First-principles data

Ca2FeTeO6 [P-1]; HSE06 hybrid DFT; highest Fe on-site moment magnitude within atom-centered spheres 3.41 μ_B
AgCr3O8 [C2/m]; HSE06 hybrid DFT; theoretical direct gap Eg^dir 2.39 eV
Zr2O [P312]; r2SCAN meta-GGA; partial DOS of Zr 4d states at EF per eV and Zr atom 0.51; partial DOS of O 2p states at EF per eV and O atom 0.045
Cs2TiCl6 [Fm-3m]; r2SCAN+rVV10; volume per atom 29.0 A^3/atom; vs experiment: volume 29.64 Å³/atom (diffraction)
In2Sn2Bi [P-3m1]; r2SCAN+rVV10; volume per atom 27.4 A^3/atom
NbP2S6 [P1]; r2SCAN+rVV10 shifted to the HSE06 gap; n (λ = 589 nm, E at 43° to c) 2.61; 589 nm refractive index along an indicatrix axis inclined at 33° to b 2.96; principal refractive index at 589 nm (17° from a) 3.03
Hg2TeSe [P-4m2]; r2SCAN+rVV10; ΔEf -0.18 eV/atom
Cu2SnTe2 [C2/c]; r2SCAN+rVV10 shifted to the HSE06 gap; n (λ = 589 nm, E at 10° to c) 2.60; 589 nm index of refraction with vibration direction approximately normal to (100) 3.24; nb(589 nm) 5.20
Y8FeIn3 [P63mc]; r2SCAN meta-GGA; iron electric field gradient (Vzz) 7.45 ×10²¹ V/m²; ηQ(Fe) 0.00; indium electric field gradient (Vzz) 4.97 ×10²¹ V/m²; ηQ(In) 0.61; absolute value of eQV_zz/h at the indium nucleus 92.7 MHz; highest ν_NQR(In) 15.0 MHz
TiNbPd2 [P4/mmm]; r2SCAN meta-GGA; volume-normalised absorption cross-section of a small spherical particle in water over 400–700 nm 17 μm²/μm³; volume-normalised absorption cross-section of a small spherical particle in water over 700–1350 nm 3.8 μm²/μm³
Rb3SiS3 [C2/m]; r2SCAN+rVV10; conduction-band effective mass 0.62 m0
OsClF3 [P-1]; r2SCAN+rVV10 shifted to the HSE06 gap; theoretical optical absorption onset relative to Eg 0.04 eV; direct optical absorption onset E_onset at 10 μm⁻¹ 2.63 eV; direct-transition absorption coefficient α(589 nm) 0.00 per μm; ideal solar cell efficiency for a 0.5 μm thick absorber with direct absorption only 14.0 %
CsCl4 [P21/c]; r2SCAN+rVV10; Pugh ratio (K/G) 2.39; speed of sound (longitudinal) 2.55 km/s; shear-wave speed cs 1.32 km/s; average acoustic velocity 1.48 km/s; ΘD 141 K; minimum phonon thermal conductivity 0.29 W/(m K)
Pt5TlAs [P4/mmm]; r2SCAN meta-GGA; worst-axis ρ0λ 43.5 ×10⁻¹⁶ Ω m²
Sc3Cu3Ga8 [Immm]; r2SCAN meta-GGA; partial DOS of Sc 3d states at EF per eV and Sc atom 0.90; partial DOS of Cu 3d states at EF per eV and Cu atom 0.14; partial DOS of Ga 4s states at EF per eV and Ga atom 0.038; partial DOS of Ga 4p states at EF per eV and Ga atom 0.17
Ti2CrRu [P4/mmm]; r2SCAN meta-GGA; ΔEf -0.38 eV/atom